[DFT (r2SCAN)] monoclinic TiVSi4 (P21/m), Cr substitutional on vanadium, 1/4 substitution: density of states within about 0.4 eV of the Fermi level = 0.375 states/eV per atom, spin polarisation near the Fermi level = 6.34 %, net spin moment of the cell = 2.831 μB, largest spin moment on one atom = 2.249 μB
[DFT (r2SCAN)] trigonal AuCuSnBi(11-20) slab (P3m1), d_slab = 8.7 Å: mean distance to the nearest neighbour = 2.666 Å, distance between the film's outermost nuclei = 6.742 Å, shortest distance between two atoms = 2.622 Å
[DFT (r2SCAN)] WZ InP(10-10) slab, d_slab = 7.1 Å: ionization potential = 5.4 eV [measured: InP (phase not stated): ionisation energy = 5.69 eV (photothreshold)]
[DFT (r2SCAN)] PdNi3Si4 (Pm): computed band gap = 0.0 eV
[PET-MAD-S 1.6 (machine-learned potential)] 211 MAX phase V2AlC, neutral Al-on-vanadium antisite defect, relative to the pure elements, supercell of 32 atoms: defect formation energy = 1.6 eV
[PBE+D3] NaSnP (P63mc): computed widest gap near the Fermi level = 0.540 eV, computed gap between filled and empty levels = 0.540 eV [measured: optical gap = 0.95 eV (from a Tauc plot for an indirect gap, at an unstated temperature, by diffuse reflectance)]
[SevenNet-l3i5 (machine-learned potential)] monoclinic TaNb2C3 (P2/m), Ti substitutional on Ta, 1/4 substitution: substitution energy = -0.9 eV
[DFT (PBEsol)] tetragonal BaCdO2 (P4/mmm) (remark: doubtful: it includes the strain energy of another functional's geometry): energy of mixing from BaO and CdO in the Fm-3m structure = 208.4 meV/atom